DFT results

Task: estimate the r²SCAN+D3(BJ) result for Sc2ZnSiO6 (R3) (remark: without LO-TO splitting).
Answer: top optical phonon 727 cm⁻¹

Task: estimate the PBEsol result for the calcium mercury zinc selenide CaHg2Zn2Se5 (I-4m2, #119) (remark: without LO-TO splitting).
Answer: top optical phonon 265 cm⁻¹

Task: estimate the r2SCAN result for Ta2CN (P3m1, #156) (remark: without LO-TO splitting).
Answer: top optical phonon 680 cm⁻¹

Task: estimate the PBEsol result for the lithium beryllium phosphide LiBeP (P4/nmm, #129) (uniaxial strain ∥ [001]: +0.75%) (remark: without LO-TO splitting).
Answer: top optical phonon 627 cm⁻¹

Q: What does r2SCAN give for Sb2Te2Se (Immm) (remark: without LO-TO splitting)?
A: The top optical phonon is 152 cm⁻¹.
Experimentally, Sb2Te2Se (rhombohedral tetradymite-type, R-3m) has a highest zone-centre phonon of 168 cm⁻¹ (300 K, polarised micro-Raman).

Q: What does r2SCAN give for In6AlSb7 (R3m) (remark: without LO-TO splitting)?
A: The top optical phonon is 311 cm⁻¹.

Q: What does PBEsol give for the strontium niobium oxide Sr2NbO4 (I4/mmm, #139) (uniaxial strain ∥ [110]: +1%) (remark: without LO-TO splitting)?
A: The top optical phonon is 629 cm⁻¹.

Q: What does PET-OMAD-S+D3(BJ) (machine-learned potential) give for BiN2F5 (Immm, #71) (shear strain of +1.2% between the [010] and [100] directions) (remark: without LO-TO splitting)?
A: The top optical phonon is 2378 cm⁻¹.

Q: What does MACE-MPA-0 (machine-learned potential) give for MnPt2 (Immm) (remark: not the ground state; without LO-TO splitting)?
A: The top optical phonon is 193 cm⁻¹.

Task: estimate the rVV10 result for Lu2PbCl2 (R-3m) (remark: without LO-TO splitting).
Answer: top optical phonon 201 cm⁻¹

Q: What does r2SCAN give for CdAuNaSiS2Se2 (P1, #1) (in the unit cell of NaAgCdSiS2Se2) (remark: without LO-TO splitting)?
A: The top optical phonon is 532 cm⁻¹.

Task: estimate the HSE06 result for Ti6PdPt intermetallic (Pm-3, #200) (+0.75% (110) biaxial strain) (remark: without LO-TO splitting).
Answer: top optical phonon 299 cm⁻¹

Q: What does PBEsol give for Y4HfZrZn6 intermetallic (C2/m, #12) (remark: without LO-TO splitting)?
A: The top optical phonon is 187 cm⁻¹.

Q: What does LDA give for the nickel selenide NiSe (R-3m, #166) (remark: without LO-TO splitting)?
A: The top optical phonon is 268 cm⁻¹.

Task: estimate the HSE06 result for B19 AuTi (remark: without LO-TO splitting).
Answer: top optical phonon 227 cm⁻¹

Q: What does LDA give for the manganese telluride MnTe2 (P-3m1, #164) (remark: without LO-TO splitting)?
A: The top optical phonon is 237 cm⁻¹.
Experimentally, MnTe2 (Pa-3) has a highest zone-centre phonon of 183 cm⁻¹ (single crystal, polarised Raman scattering).